First-principles data

Within DFT (PBE), HfZr2WN4 (space group P3m1) (at 4.5 GPa) is found to have an average DOS within approximately ±0.2 eV of the Fermi level of 0.437 states/eV per atom.

Mn3Cu3AsP2 (space group P-62m) was studied in DFT (PBE) (remark: not the ground state), where its mean atomic volume equals 13 Å3/atom.

Ga3In3N4As2 (space group Cm) was studied in DFT (PBE), where its ΔE_f equals 0.0 eV per atom.

hcp V (space group P63/mmc) was studied in PET-OMat-S (machine-learned potential), where its mean atomic volume equals 14 Å3/atom. As measured, V (Im-3m) has a volume of 13.83 Å³/atom (diffraction).

Within DFT (PBEsol), the yttrium zinc gallium oxide YZnGaO4 (space group R3m) (+0.8% biaxial strain in the (10-10) plane) is found to have a conduction-band effective mass of 0.34 m0.

Within DFT (PBEsol), intermetallic MoIr (space group P-3m1) is found to have a theoretical band gap E_g of 0.0 eV. Experiment gives MoIr (Pmma) a band gap of 0 eV (a metal, no gap).

MoSSe (space group P-6m2) (-1.5% uniaxial strain along [11-20], other dimensions held) was studied in r²SCAN+rVV10, where its theoretical band gap E_g equals 0.8 eV. As measured, MoSSe (P3m1) has an optical gap of 1.78 eV (film, 1 layer, 0 K, photoluminescence of the neutral exciton).

cesium lead iodide (space group Pm-3m) was studied in DFT (PBEsol), where its VRH shear modulus G equals 7.57 GPa, its E_Hill equals 19.84 GPa, its c11 equals 42.95 GPa, its c12 equals 4.65 GPa, its c44 equals 3.59 GPa and its VRH Poisson's ratio equals 0.310.

the lanthanum ruthenium platinum boride La2Ru3Pt3B4 (space group P6/mmm) (-2% biaxial strain in the (10-10) plane) was studied in PET-OMat-S (machine-learned potential), where its strain energy per atom equals 11.84 meV atom⁻¹ and its ⟨σ_∥⟩ (tension positive) equals -6.967 GPa.

CaSO4 (space group F-43m) (+2% uniaxial strain along [111]) was studied in PBEsol+D3(BJ), where its mean atomic volume equals 25 Å3/atom. Experiment gives unstrained CaSO4 (Cmcm) a volume of 12.63 Å³/atom (diffraction).

the titanium molybdenum carbide TiMoC (space group R3m) was studied in DFT (PBE), where its mean atomic volume equals 13 Å3/atom.

Within DFT (PBE), intermetallic RuNiAl2 (space group P4/mmm) (+1.6% biaxial strain in the (001) plane, other dimensions held) is found to have a lowest ω_opt(Γ) (< 0 if imaginary) of 146.4 cm^-1.

BaSrHf2O6 (space group P4/mmm) was studied in DFT (PBE), where its ρ equals 7.764 g/cm3, its average nearest-neighbour interatomic distance equals 2.248 angstrom, its unit-cell parameter a equals 4.170 angstrom, its unit-cell edge length c equals 8.339 angstrom and its mean radius of the first coordination shell around the hafnium site equals 2.082 angstrom.

the lanthanum yttrium aluminum oxide LaYAl2O6 (space group I-42m) was studied in DFT (PBE), where its theoretical direct band gap equals 3.589 eV.

Within DFT (PBEsol), a sheet of GeBi2Te4 is found to have an E_vac − E_VBM of 5.1 eV.

Within DFT (PBEsol), the calcium lanthanum niobium oxide Ca2LaNbO6 (space group Pmm2) (remark: doubtful) is found to have a directional harmonic mean hole mass ⟨1/m_h*⟩⁻¹ of 2.957 m0.

Within DFT (PBE), Co3NiSiPb (space group P3m1) (-1.5% uniaxial strain along [0001]) is found to have an average DOS within approximately ±0.2 eV of the Fermi level of 1.197 states/eV per atom, a spin polarisation near the Fermi level of -45.36 % and a maximum local spin moment of 0.877 Bohr magnetons.

Within DFT (PBE), epsilon-manganese (remark: doubtful: it includes the strain energy of another functional's geometry) is found to have a relative total energy (P4132 phase taken as zero) of 3.03 meV atom⁻¹.

ordered Ba0.75Sr0.25NiF4 (space group Cm) was studied in PBE+U, where its maximum local spin moment equals 1.840 Bohr magnetons.

ReO3-type tungsten trioxide was studied in DFT (PBEsol) (remark: without LO-TO splitting), where its maximum zone-center phonon frequency (no LO-TO splitting) equals 582 cm^-1.

hafnium disulfide (space group P-3m1) (on the lattice of HfSe2) was studied in DFT (LDA) (remark: without LO-TO splitting), where its maximum zone-center phonon frequency (no LO-TO splitting) equals 315 cm^-1. In experiments on unstrained HfS2 (P-3m1), the highest zone-centre phonon is 338 cm⁻¹ (Raman at room temperature).

TiGe3O8 (space group C2/m) (+1% biaxial strain in the (010) plane) was studied in DFT (PBEsol), where its conduction-band effective mass equals 1.18 m0.

TiCoAgAl (space group P4mm) (-1.2% biaxial strain in the (001) plane) was studied in EAM (force field) (remark: doubtful: it relaxed to a cell whose proportions differ from the given one's by over 8%), where its strain energy per atom equals 1.607 meV atom⁻¹ and its ⟨σ_∥⟩ (tension positive) equals -1.406 GPa.

Within HSE06@PBE, Cs2Li2SiO4 (space group P-1) is found to have a theoretical direct band gap of 5.541 eV.

Within DFT (LDA), InGa2As2Sb (space group Imm2) is found to have a K_0 of 61 GPa.

Within DFT (PBEsol), a sheet of yttrium monohydride is found to have a vacuum work function of 4.0 eV.

InGaAlN3 (space group P3m1) was studied in DFT (PBEsol), where its conduction-band effective mass equals 0.13 m0.

CaTaFe4 (space group F-43m) was studied in DFT (PBEsol), where its mean atomic volume equals 14 Å3/atom.

Within PBE+D3(BJ), magnesium orthosilicate (space group P-3m1) (+1% uniaxial strain along [0001]) is found to have a directional harmonic mean hole mass ⟨1/m_h*⟩⁻¹ of 3.617 m0.

TaNb4C5 (space group P-6m2) was studied in PET-OMat-S (machine-learned potential), where its mean atomic volume equals 12 Å3/atom.

Within DFT (PBEsol), the lithium bismuth selenide LiBi6Se8 (space group R-3) (on the lattice of LiMo6Se8) is found to have an average nearest-neighbour interatomic distance of 2.510 angstrom and an avg. NN distance at the Bi site (9 neighbors) of 3.073 angstrom.

Within DFT (PBE), intermetallic LiAg2In (space group Fm-3m) (on the lattice of LiAg2Ge) is found to have an average DOS within approximately ±0.2 eV of the Fermi level of 0.263 states/eV per atom and a Fermi-surface average of v_F of 12.88 10⁵ m/s.